SbAuF<sub>6</sub> (P-1), Cl<sub>F</sub> center (site 2 of 3), substitution level 1/24
functional: GGA-PBEsol
remark: doubtful
unit-cell parameter a: 5.481 Å
unit cell dimension b: 5.772 Å
cell length c: 5.996 Å

Ca<sub>2</sub>Rh<sub>3</sub>AlSi<sub>4</sub> (P-4m2)
functional: r²SCAN
unit-cell parameter a: 4.036 Å
cell length c: 10.40 Å

AgCuSb (I4/mmm)
functional: GGA-PBEsol
cell volume per atom: 18.2 Å^3/atom

Pt<sub>3</sub>AgCu<sub>8</sub> (C2/m), (001) facet, 6.4 Å slab
functional: HSE
theoretical E<sub>g</sub>: 0.00 eV

stannite Cu<sub>2</sub>HgSnSe<sub>4</sub> (I-42m), Pb<sub>Cu</sub> center, substitution level 1/8
functional: HSE
remark: doubtful: it includes the strain energy of another functional's geometry
energy of substitution: 1.29 eV

GaAl<sub>5</sub>P<sub>3</sub>Sb<sub>3</sub> (Pmm2), neutral Ga<sub>P</sub> center (site 2 of 2), 24-atom host supercell
functional: GGA-PBEsol
remark: doubtful
net magnetic moment of the simulation cell (spin only): 0.333 Bohr magnetons
maximum atom-resolved spin moment: 0.045 Bohr magnetons

MnNi3 (P63/mmc)
functional: GGA-PBEsol
cell volume per atom: 10.8 Å^3/atom
lab value: MnNi3 (Pm-3m): volume = 11.60 Å³/atom (diffraction)

AgSnSb (F-43m), neutral V<sub>Sb</sub> center, 24-site supercell, all Δμ = 0 relative to the elemental phases
functional: HSE
remark: doubtful: it includes the strain energy of another functional's geometry
defect formation enthalpy ΔH<sub>f</sub>: 0.93 eV